Computed values

At the GGA-PBEsol level, Sc2LuAlO6 [R-3] shows an energy of formation of -3.37 eV/atom.
At the r2SCAN+D4 level, RbLiCdO$_{2}$ [#156] shows a hole mass (harmonic mean over directions) of 1.054 m_e.
At the HSE level, NiSc [Cmcm] (remark: without LO-TO splitting) shows a top optical phonon of 245 cm-1.
At the HSE06+D3(BJ) level, ordered Zr$_{0.5}$Ti$_{0.5}$Se$_{2}$ [#10] (-1% strain applied along the [010] axis) shows a volume of 21.9 Å³/atom. As measured, unstrained Zr0.5Ti0.5Se2 (P2/m) has a volume of 23.13 Å³/atom (diffraction).